DFT results

1. gallium aluminum arsenide (Ga7AlAs8) in Fmm2, no. 42, In_Ga (site 2 of 3), 1 of 14 replaced: r2SCAN+D3(BJ)-ATM+SOC (remark: doubtful: it includes the strain energy of another functional's geometry) substitutional energy 0.30 eV
2. Hf3Ir2Au3 intermetallic in P-62m, no. 189, neutral Hf_Ir, 24-atom supercell: r²SCAN (remark: doubtful) density of states within about 0.4 eV of the Fermi energy 0.541 states/eV per atom
3. Nb2WCN2 in P-6m2: r²SCAN ΔEf -0.74 eV/atom
4. BaBr2H in P2/m, no. 10: r²SCAN a-axis lattice constant 5.457 Å, length of lattice vector b 5.498 Å, unit-cell edge length c 7.758 Å, crystal density 4.254 g/cm^3, ⟨dNN⟩ 2.575 Å, β (conventional cell) 90.62 degrees
5. lanthanum gold silver germanide (LaAuAgGe2) in I-4m2, no. 119: PET-OMAD-S (machine-learned potential) elastic tensor component C44 41.06 GPa, Hill-averaged Poisson ratio 0.323
6. Nb2Al3 intermetallic in C2/m, no. 12, (0 0 1) facet, 14.3 Å thick film: v2-sregTM density of states within about 0.2 eV of the Fermi energy 0.732 states/eV per atom
7. zinc cadmium selenide (ZnCd3Se8) in R-3, no. 148: PBEsol effective mass of electrons 0.26 m₀
8. B-niobium pentoxide in C2/c, no. 15: TPSSh computed width of the largest electronic gap close to EF 3.635 eV, computed electronic gap between occupied and empty levels 3.635 eV [experiment: Nb2O5 (phase not stated): band gap 3.41 eV]
9. Ru5Pt7 intermetallic in Cm, no. 8, neutral V_Ru (site 1 of 5), 36-atom host supercell, Pt-rich regime: PBEsol energy of formation 1.17 eV
10. PtSe2 (platinum diselenide) in R-3m, no. 166, Rh_Pt, 1 of 8 replaced: HSE06 computed electronic gap between occupied and empty levels 0.000 eV
11. Hf2ZrNbS8 in P-3m1, P substituting for S (site 1 of 4), 1 in 24: HSE06+D3(BJ) substitutional energy 3.01 eV
12. B20 manganese monosilicide, (0 0 1) facet, 4.5 Å thick film: PET-OMat-S (machine-learned potential) surface energy 2.02 J m-2
13. PdAuSn intermetallic in I4mm, no. 107: r2SCAN+SOC density of states within about 0.4 eV of the Fermi energy 0.354 states/eV per atom
14. potassium lead tin selenide (K2PbSn2Se4) in C2/m, no. 12, (0 1 0) facet, 8.3 Å thick film: r2SCAN+rVV10 VBM depth below vacuum 4.08 eV
15. iron cobalt germanide (Fe3Co4Ge) in P4/mmm, no. 123, Pt_Co, 1 of 16 replaced: r²SCAN a-axis lattice constant 4.058 Å, unit-cell edge length c 5.731 Å, ⟨dNN⟩ (dopant site, 8-fold coordination) 2.561 Å, lattice volume change on a per-atom basis 2.014 %
16. PtAu8Ag6 intermetallic in R-3, no. 148, neutral V_Au (next to 6 Ag and 7 Au), 30-atom supercell, referenced to the pure elements: HSE06 (remark: doubtful: it includes the strain energy of another functional's geometry) energy of formation 0.63 eV
17. yttrium manganese nickel germanide (YMnNiGe2) in I-4m2, no. 119, (1 0 0) facet, 4.0 Å thick film: PBEsol work function 3.99 eV
18. anticotunnite magnesium silicide, (0 0 1) facet, 12.0 Å thick film: r2SCAN+D4 density of states within about 0.2 eV of the Fermi energy 0.156 states/eV per atom
19. scandium indium nitride (Sc2InN) in Cmcm, no. 63: HSEsol density of states within about 0.4 eV of the Fermi energy 0.448 states/eV per atom
20. Al2Ga6P7Sb in P1, no. 1, neutral Ga_P (site 7 of 7), 32-atom supercell, referenced to the pure elements: revTPSS (remark: doubtful: it includes the strain energy of another functional's geometry) energy of formation 2.42 eV
21. BiCa2OSbSr2 in I4mm, no. 107: HSE06 a-axis lattice constant 4.807 Å, unit-cell edge length c 17.12 Å
22. Ag12AlSn3 intermetallic in P4/mmm, no. 123: PET-OMAD-S (machine-learned potential) G_VRH 23.27 GPa, modulus of elasticity (Hill average) 64.98 GPa, elastic tensor component C11 127.2 GPa, elastic tensor component C12 93.10 GPa, elastic tensor component C13 94.94 GPa, elastic tensor component C33 121.1 GPa
23. yttrium zinc telluride (Y6ZnTe2) in P-62m, no. 189, neutral V_Y (11-fold site), 27-atom supercell, referenced to the pure elements: PBEsol energy of formation 1.60 eV
24. MnAu2Ga in Fm-3m, (110) surface, 8.9 Å film: PBEsol work function 4.76 eV
25. VRh2Ga intermetallic in I4/mmm, no. 139, (1 0 0) facet, 7.8 Å thick film: HISS net magnetic moment μ 0.45 μB/atom
26. Ag3F2Se in Immm, no. 71: PBEsol B0 68 GPa
27. Sc5CuZn4 intermetallic in P4/mmm, no. 123, neutral Cu_Sc (site 3 of 3), 40-atom supercell: r²SCAN average outward relaxation of the first-neighbor shell around the defect -0.105 Å, maximum atomic displacement in the host lattice 0.314 Å
28. V5Cu intermetallic in Cmmm, no. 65, (0 1 0) facet, 12.0 Å thick film: PBEsol work function 4.87 eV
29. U2Fe2Sn intermetallic in P4/mbm, no. 127: PBEsol volume per atom 17.1 Å3/atom [experiment: volume 18.34 Å³/atom (diffraction)]
30. C5Ge2Si3 in Imm2, no. 44, two-dimensional crystal, 2-layer-thick film: PBEsol (remark: doubtful) work function 4.55 eV
31. Al3As2P in C2, no. 5, neutral V_Al (site 3 of 3), 48-atom supercell, referenced to the pure elements: PBEsol+D3(BJ) (remark: doubtful: it includes the strain energy of another functional's geometry) energy of formation 4.47 eV
32. hafnium titanium telluride (HfTiTe2) in P-62m, no. 189: rev-vdW-DF2 (remark: doubtful: it includes the strain energy of another functional's geometry) mixing energy relative to TiTe and HfTe in the P-6m2 structure 0.201 meV/atom